## AlB2-type YB₂ in P6/mmm
r2SCAN meta-GGA results
formation enthalpy: -0.63 eV atom⁻¹

## Ti5NbFe4 in P4/mmm
r2SCAN meta-GGA results
formation enthalpy: -0.16 eV atom⁻¹

## scandium nickel silicide (ScNi₂Si₃) in I4/mmm
GGA-PBEsol results
formation enthalpy: -0.74 eV atom⁻¹

## Ti₄C₂O in C2/m
r2SCAN meta-GGA results
formation enthalpy: -1.40 eV atom⁻¹

## rubidium thallium fluoride (Rb₃TlF₆) in I4/mmm
r2SCAN meta-GGA results
formation enthalpy: -2.55 eV atom⁻¹

## Nd2MoTe4O14 in P-1
r2SCAN+rVV10 results
formation enthalpy: -2.04 eV atom⁻¹

## LiMnO₄·3H₂O in P6₃mc
r2SCAN+rVV10 results
formation enthalpy: -1.27 eV atom⁻¹

## TaCoNi2 in Amm2
r2SCAN meta-GGA results
formation enthalpy: -0.26 eV atom⁻¹

## NdFeGe₂O₇ in P2₁/c
r2SCAN+U results
formation enthalpy: -2.34 eV atom⁻¹

## Ag2CdSiTeS3 in Cm
r2SCAN meta-GGA results
formation enthalpy: -0.46 eV atom⁻¹

## magnesium nickel oxide (MgNi₂O₄) in I4₁/amd
r2SCAN+U results
formation enthalpy: -1.56 eV atom⁻¹

## W₂Al intermetallic in P4₂/mnm
r2SCAN meta-GGA results
formation enthalpy: -0.05 eV atom⁻¹

## Mn₃Se₂S₄ in P2₁/c
r2SCAN meta-GGA results
formation enthalpy: -0.67 eV atom⁻¹

## Hf₅TaOs₄ intermetallic in P4/mmm
r2SCAN meta-GGA results
formation enthalpy: -0.59 eV atom⁻¹

## YCuSn2 in Cmcm
r2SCAN meta-GGA results
formation enthalpy: -0.40 eV atom⁻¹

## HfSi2 in P6422
r2SCAN meta-GGA results
formation enthalpy: -0.46 eV atom⁻¹

## C₃O₆N₈ in P2₁2₁2
r2SCAN+D4 results
formation enthalpy: 0.18 eV atom⁻¹

## Heusler Ni₂ZrIn in Fm3̄m
GGA-PBEsol results
formation enthalpy: -0.45 eV atom⁻¹

## Dy2OsGa3 in P63/mmc
r2SCAN meta-GGA results
formation enthalpy: -0.68 eV atom⁻¹

## calcium magnesium telluride (CaMgTe₂) in R3̄m
r2SCANh results
formation enthalpy: -1.49 eV atom⁻¹

## Ta₃SiC in Pnma
r2SCAN meta-GGA results
formation enthalpy: -0.62 eV atom⁻¹

## cesium platinum sulfide (CsPt₂S₃) in R3̄m
r2SCAN meta-GGA results
formation enthalpy: -0.84 eV atom⁻¹

## NiAs-type MnSb in P63/mmc
r2SCAN meta-GGA results
formation enthalpy: -0.23 eV atom⁻¹
experiment: formation enthalpy = -0.26 eV/atom (298 K, thermochemical tables)

## CeMn₂Si₂C in P4/mmm
r2SCAN meta-GGA results
formation enthalpy: -0.47 eV atom⁻¹

## TaMoCo₆ intermetallic in P6̄m2
r2SCAN meta-GGA results
formation enthalpy: 0.01 eV atom⁻¹

## Ca(OH)2 in P21/c
r2SCAN+rVV10 results
formation enthalpy: -2.04 eV atom⁻¹
experiment: Ca(OH)2 (portlandite, P-3m1): formation enthalpy = -986.09 kJ/mol (298 K)

## Nb₂GaC MAX phase in P6₃/mmc
r2SCAN meta-GGA results
formation enthalpy: -0.60 eV atom⁻¹

## Fe4Si in I4/m
r2SCAN meta-GGA results
formation enthalpy: -0.12 eV atom⁻¹

## CuSbAs₂ in I4̄2d
r2SCAN+rVV10 results
formation enthalpy: 0.06 eV atom⁻¹

## Zr₅Sn₃ intermetallic in P6₃/mcm
r2SCAN meta-GGA results
formation enthalpy: -0.63 eV atom⁻¹
experiment: formation enthalpy = -569.6 kJ/mol (direct synthesis calorimetry)

## Bi3ScO6 in R-3
r2SCAN meta-GGA results
formation enthalpy: -1.82 eV atom⁻¹

## zinc beryllium oxide (Zn₂BeO₃) in Imm2
HSE06 hybrid DFT results
formation enthalpy: -1.91 eV atom⁻¹